Computed values

tin selenide (space group P2_1/m, monoclinic) | r2SCAN+rVV10 | mean atomic volume 26.8 Å^3/atom; vs experimental value: SnSe (Fm-3m): volume 27.27 Å³/atom (diffraction)
CoRuAl6 (space group R3m) | DFT (r2SCAN) | D(E) averaged from about 0.2 eV below to about 0.2 eV above EF 0.471 states/eV per atom | spin polarisation in the vicinity of the Fermi level -24.92 % | maximum spin magnetic moment on a single atom 1.672 μB
GdScSi (space group I4/mmm, tetragonal), +4.5% biaxial strain in the (001) plane | MACE-MPA-0 (machine-learned potential) | strain energy 38.51 meV atom⁻¹ | ⟨σ∥⟩ (tension positive) 5.494 GPa
GaCoF6 (space group R-3), at 2.5 GPa | DFT (PBEsol) | mean atomic volume 11.2 Å^3/atom
Ti7AlN2 (space group Fm-3m, cubic) | hybrid DFT (HSE06) | enthalpy of formation -0.91 eV per atom
Al4W5 (space group I4/mmm, tetragonal) | r2SCAN+SOC | mean atomic volume 15.5 Å^3/atom
SnGe2SiO8 (space group Cmmm, orthorhombic) | DFT (r2SCAN) | longest Ge–neighbour distance in the first coordination sphere 1.910 Å
C4H12CuN2O4 (space group P2_1/c, monoclinic) | PBEsol+U+SOC (remark: doubtful) | average electron effective mass 5.19 m_e
VCo (space group Pm-3m, cubic), +3% uniaxial strain along [111] | PBEsol+DMFT | largest paramagnetic-state d-shell local moment at long times 0.752 μB | maximum instantaneous local moment of a d shell 1.968 μB | quasiparticle mass renormalization 2.076
Ru3Co2Al5 (space group R-3m, rhombohedral), at 3 GPa | LAK | D(E) averaged from about 0.2 eV below to about 0.2 eV above EF 0.446 states/eV per atom
C2HgN2Se2 (space group C2/m) | r2SCAN+D3(BJ) | calculated band gap Eg 2.09 eV
TiNbO4 (space group C2/m, monoclinic) | hybrid DFT (HSE06) (remark: doubtful: the average over energy may be far from the value at the Fermi level itself, and can even change the other way) | D(E) averaged from about 0.4 eV below to about 0.4 eV above EF 0.230 states/eV per atom